Calculations on trigonal TiMoN (P3m1) with PET-OMat-S (machine-learned potential) yield a bulk modulus of 224 GPa.
Calculations on rutile zinc fluoride (P4_2/mnm) with PBEsol yield a bulk modulus of 112 GPa. When it is measured, the bulk modulus is 105.2 GPa (adiabatic).
Calculations on rock-salt titanium carbide (Fm-3m) with PBEsol yield a bulk modulus of 267 GPa. In the lab, it shows a bulk modulus of 240 GPa.
Calculations on cubic In4P3N (P-43m) with PBEsol yield a bulk modulus of 77 GPa.